Simulation summary

Q: What does PBEsol give for a (11-20) film of TlBiTe2 (about 11 Å thick, with Lu for the outermost Bi)?
A: The calculated Eg^dir is 0.745 eV.

Q: What does PBEsol give for a (110) slab of fcc ruthenium (6.7 Å thick film) (remark: doubtful: it includes the strain energy of another functional's geometry)?
A: The E_surf is 3.21 J/m².

Task: estimate the MACE-MPA-0+D3(BJ) (machine-learned potential) result for a (110) slab of metacinnabar (mercury sulfide) (10.4 Å thick film).
Answer: E_surf 0.36 J/m²

Q: What does PBEsol give for a (10-10) slab of Pt2Al3 in P-3m1 (3.6 Å thick film)?
A: The E_surf is 2.12 J/m².

Q: What does PET-OMat-S (machine-learned potential) give for InGaAsP in Pmc21?
A: The mixing energy relative to InGaP2 and InGaAs2 in the Pmc21 structure is -4.044 meV/atom.

Q: What does SevenNet-l3i5 (machine-learned potential) give for a (100) slab of titanium monosilicide (TiSi) in Cmmm (5.4 Å thick film)?
A: The E_surf is 1.38 J/m².

Task: estimate the MACE-MPA-0 (machine-learned potential) result for niobium pentoxide (Nb2O5) in Pbam.
Answer: cell volume per atom 17.7 A^3/atom
Experimentally, Nb2O5 (C2/c) has a volume of 11.91 Å³/atom (diffraction).

Task: estimate the r2SCAN result for a neutral germanium-on-silicon antisite defect (next to 1 Ge and 3 Si) in Si7Ge in P-43m (32-atom supercell).
Answer: mean radial displacement of the defect's first coordination shell (positive outward) 0.036 Å and maximum host-atom displacement 0.036 Å